Computed values

Sc2O2Se (P-3m1)
functional: HSE06
calculated E_g (direct): 2.955 eV
directional harmonic mean hole mass ⟨1/m_h*⟩⁻¹: 0.472 mₑ
polycrystalline shear modulus in the Voigt-Reuss-Hill approximation: 77.59 GPa
VRH-averaged elastic modulus E: 196.1 GPa
elastic tensor component C11: 228.7 GPa
elastic tensor component C12: 91.83 GPa

SrRu₂O₆ (P-31m)
functional: vdW-DF3-opt2
remark: without LO-TO splitting
maximum zone-center phonon frequency (no LO-TO splitting): 648 cm^-1
lab value: highest zone-centre phonon = 632.5 cm⁻¹ (layered hexagonal, Ru honeycomb, powder, 300 K, polarized Raman)

Sr₂AsCl (R-3m), (0001) in-plane biaxial strain of +1%
functional: PBEsol
E(ε) − E(0): 1.227 meV/atom
half-trace of the in-plane stress tensor (compression negative): 0.646 GPa

SnSiO₄ (I-4), uniaxial strain ε = -2.4% along [100]
functional: HSE06
calculated energy gap: 5.23 eV

Rb2TeBr4I2 (C2/m)
functional: optB86b-vdW
calculated energy gap: 1.69 eV

AgHg₂ScSe₃S (Cm)
functional: PET-OMat-S+D3(BJ) (machine-learned potential)
formation enthalpy: -0.55 eV/atom

Ag₂Ga₂S₃Se (R3m), constrained to the In₂Ga₂S₃Se lattice
functional: r²SCAN+D3(BJ)
mean nearest-neighbor separation: 2.375 Å
mean bond length between the Ag site and its 4 nearest neighbours: 2.471 Å

Ag₅Cu₃ (P4/mmm), uniaxial strain ε = +0.75% along [110]
functional: r²SCAN+D4
density of states N(E) averaged over approximately E_F ± 0.2 eV: 0.265 states/eV per atom
E(ε) − E(0): 0.138 meV/atom
uniaxial stress (tension positive): 0.519 GPa

Ga₂GeSe (I-42d)
functional: PBEsol
m_e*: 0.02 mₑ

RbLaIn₂Cl₆ (R3)
functional: HSE06
m_e*: 1.05 mₑ

CrMo2Co6Zn3 (Cmmm)
functional: r²SCAN
formation enthalpy: 0.15 eV/atom

NbVB₄ (Pmma), SL with (m, n) = (2, 2)
functional: PBEsol
bulk resistivity at room temperature: 13.9 μΩ·cm